C₂CdInSc [P-4m2] | optB88-vdW | V/N 18 Å³ per atom
Al₂MgO₆Sn [R32] | SCAN | V/N 9 Å³ per atom
ordered Si₀.₅Ge₀.₅ [P6₃/mmc] | r²SCAN | V/N 18 Å³ per atom
ordered Ba₀.₅Sr₀.₅Au₅ [P6/mmm], under uniaxial strain of +1.6% in the [0001] direction | PBEsol | V/N 21 Å³ per atom
TiSiN2O [Cc] | SevenNet-l3i5 (machine-learned potential) | V/N 14 Å³ per atom
GeNi₄O₈Ti [F-43m] | PBEsol | V/N 10 Å³ per atom
CuNiTi₂ [P2₁/m] | LDA | V/N 13 Å³ per atom
gaspéite (CNiO₃), ferromagnetic (10-10) planes stacked antiferromagnetically | PBE | V/N 9 Å³ per atom [experimental value: CNiO3 (R-3c): volume = 9.05 Å³/atom (diffraction)]
ordered W₀.₅Mo₀.₅N [P3m1], +3% isotropic strain within the (0001) plane | r²SCAN | V/N 11 Å³ per atom
CGeSiSn [Cm], +0.75% isotropic strain within the (001) plane | PBEsol | V/N 18 Å³ per atom
HfReS₂Se₂ [P-6m2] | PBE+D3(BJ) | V/N 21 Å³ per atom
Co₃GeNb₃Si₂Sn [Pm], under uniaxial strain of +1% in the [100] direction | r²SCAN | V/N 16 Å³ per atom
Ge₂O₅Zn [Cmcm] | SevenNet-l3i5 (machine-learned potential) | V/N 11 Å³ per atom
CdZnTe2 [Pmn21], -1% biaxial strain in the (001) plane | MACE-MPA-0 (machine-learned potential) | V/N 33 Å³ per atom
HgO₂Sr [Pnma] | PET-OMat-S (machine-learned potential) | V/N 16 Å³ per atom [experimental value: HgO2Sr (P3221): volume = 20.14 Å³/atom (diffraction)]
N₂ScY [P4/mmm] | RPBE | V/N 14 Å³ per atom
Y3Sc3FeSb2 [Amm2], -1% uniaxial strain along [010] | vdW-DF-C09 | V/N 23 Å³ per atom
Ta2ZrN3 [P-6m2] | PBEsol | V/N 11 Å³ per atom
MoO₆Sr₂Zn [Fm-3m] | MACE-MPA-0 (machine-learned potential) | V/N 13 Å³ per atom [experimental value: MoO6Sr2Zn (I4/m): volume = 12.46 Å³/atom (diffraction)]
CaLiP [P-62m], -1% isotropic strain within the (0001) plane | PET-OMAD-S+D3(BJ) (machine-learned potential) | V/N 18 Å³ per atom
rhombohedral LaGaO3 [R-3c], +0.75% uniaxial strain along [0001] | r2SCAN+D4 | V/N 12 Å³ per atom [experimental value: unstrained LaGaO3 (R-3c): volume = 11.91 Å³/atom (diffraction)]
Lu₂PbPd₂ [P4/mbm] | PBEsol | V/N 21 Å³ per atom [experimental value: volume = 21.07 Å³/atom (diffraction)]
F₂OSn₂ [C2/m] | LDA | V/N 17 Å³ per atom [experimental value: volume = 18.87 Å³/atom (diffraction)]
AuBiS₂ [P3m1] | PBEsol | V/N 26 Å³ per atom